formula & symmetry & expt. & method & volume per atom [A^3/atom] \\
\hline
brannerite-type magnesium metavanadate & - & volume = 11.28 Å³/atom (diffraction) & DFT-r2SCAN & 11.2 \\
Cu3Ba & No. 59 & - & DFT-r2SCAN & 21.3 \\
Re2Si3 & No. 139 & - & DFT-r2SCAN & 12.9 \\
Pt3Ca5 & No. 140 & - & DFT-r2SCAN & 24.2 \\
Be2ZnMgTe4 & No. 82 & - & HSEsol & 25.9 \\
Y3Sb5O12 & I-43m & - & DFT-HSE06 & 15.7 \\
AgCd2AlTe4 & I-42m & - & r2SCAN+rVV10 & 32.4 \\
Mg2Ti3N2 & P-3m1 & - & DFT-r2SCAN & 14.1 \\
monoclinic BaBiO3 & C2/m & volume = 16.35 Å³/atom (diffraction) & r2SCAN+rVV10 & 16.4 \\
NbBe4NaO7 & No. 186 & - & DFT-r2SCAN & 8.8 \\
Mo2NbRbSe6 & No. 189 & - & r2SCAN+rVV10 & 26.1 \\
Y2NiIr & Fm-3m & - & DFT-r2SCAN & 19.6 \\
Sr3Ca2V3O13 & P-1 & - & r2SCAN+U & 14.5 \\
Sc2B2I & No. 194 & - & DFT-r2SCAN & 15.4 \\
ZrTb5N6 & No. 194 & - & DFT-r2SCAN & 14.4 \\
TaCa2Na3O6 & No. 70 & volume = 12.81 Å³/atom (298 K, diffraction) & DFT-r2SCAN & 12.7 \\
Cu3Pt4Sb & No. 139 & - & DFT-r2SCAN & 14.5 \\
LaYO2CN2 & No. 11 & - & r2SCAN+rVV10 & 15.1 \\
Ba2WMoO8 & I-4 & - & DFT-r2SCAN & 16.8 \\
RhAlBiYO6 & No. 2 & - & DFT-r2SCAN & 11.2 \\
potassium metavanadate & No. 57 & volume = 15.87 Å³/atom (diffraction) & DFT-r2SCAN & 15.7 \\
BaB5C2N2H3 & Cmc21 & - & DFT-HSE06 & 10.1 \\
titanium trisulfide & No. 11 & volume = 18.12 Å³/atom (293 K, diffraction) & r2SCAN+rVV10 & 18.6 \\
TaCa2N3 & No. 36 & - & DFT-r2SCAN & 16.2 \\
TaZr4C5 & No. 87 & - & DFT-r2SCAN & 12.6 \\
Ru2SrO4 & No. 11 & - & DFT-r2SCAN & 13.0 \\
Mo3KSi6N12 & No. 189 & - & r2SCAN+rVV10 & 12.3 \\
BaSrIr & F-43m & - & r2SCAN+rVV10 & 32.1 \\
AlSiCN & No. 156 & - & r2SCAN+rVV10 & 10.4 \\
Mo3Zn2Tl2O12 & No. 198 & - & DFT-r2SCAN & 16.3 \\
Zr2O2Te & P-3m1 & - & DFT-r2SCAN & 16.6 \\
Hf3O & P6322 & - & DFT-r2SCAN & 17.1 \\